Crystal, Symmetry, Case, Functional, Remark, Result, lab value
MoSi2-type AlCr2, -, (110) in-plane biaxial strain of +1.6%, HISS, -, calculated band gap 0.0 eV, -
tetragonal Al2GaInN4, "P-42m, tetragonal", -, WC, -, calculated smallest direct gap 1.863 eV, -
orthorhombic SnCd3S2Se2, "Cmmm, orthorhombic", lattice fixed to that of Pb3SnS2Se2, r2SCAN, without LO-TO splitting, top optical phonon 153 cm⁻¹, -
cubic LaMg2, "Fd-3m, cubic", lattice fixed to that of Mg2Y, HSE06, doubtful, density of states within about 0.2 eV of the Fermi level 0.669 states/eV per atom, -
cubic GaTi3, "Pm-3n, cubic", -, PBEsol, -, calculated band gap 0.0 eV, -
AuNi, Pm-3m, -, r²SCAN+rVV10, -, energy of formation 0.1 eV per atom, -
tetragonal TiZrSi, "P4/nmm, tetragonal", -, r²SCAN+D3(BJ), -, density of states within about 0.4 eV of the Fermi level 0.766 states/eV per atom, -
orthorhombic B4P3N, "Imm2, orthorhombic", (010) in-plane biaxial strain of +1%, v2-sregTM, -, calculated band gap 0.5 eV, -
orthorhombic Na2GeCl4, "Cmmm, orthorhombic", -, PET-OMat-S (machine-learned potential), -, shear modulus (Hill average) 9.95 GPa; Young's modulus (Hill average) 24.82 GPa; highest zone-centre vibration of the computed cell 213.8 cm⁻¹; Poisson's ratio (Hill average) 0.247; longitudinal speed of sound in a polycrystal 3.565 km/s; transverse speed of sound in a polycrystal 2.066 km/s, -
LaWN3, P21/m, -, PBEsol, -, density 7.394 g/cm³; mean distance to the nearest neighbour 1.977 Å; lattice constant a 5.770 Å; lattice constant b 3.910 Å; lattice constant c 7.646 Å; β of the conventional cell 108.3 °, -
monoclinic NbInO4, -, -, PBEsol, -, bulk modulus 174 GPa, "bulk modulus = 179 GPa (powder, synchrotron X-ray diffraction under pressure)"
orthorhombic Ga2InN2As, "Imm2, orthorhombic", -, MS-PBEl, -, density of states within about 0.2 eV of the Fermi level 0.139 states/eV per atom, -
tetragonal RuCrZrTa, "P4mm, tetragonal", lattice fixed to that of TaNbCrRu, LDA, -, density of states within about 0.2 eV of the Fermi level 0.797 states/eV per atom; mean Fermi velocity 3.610 10⁵ m/s; spin polarisation near the Fermi level -1.95 %; largest spin moment on one atom 0.305 μB, -
tetragonal Ag2ScSb, "P4/mmm, tetragonal", -, rev-vdW-DF2, doubtful: it includes the strain energy of another functional's geometry, energy of formation -0.4 eV per atom, -
orthorhombic Ti2Ta2CN, "Imm2, orthorhombic", -, r2SCAN, -, energy of formation -0.9 eV per atom, -
rhombohedral BiGeTe2, "R-3m, rhombohedral", -, MACE-MPA-0 (machine-learned potential), -, bulk modulus 44 GPa, -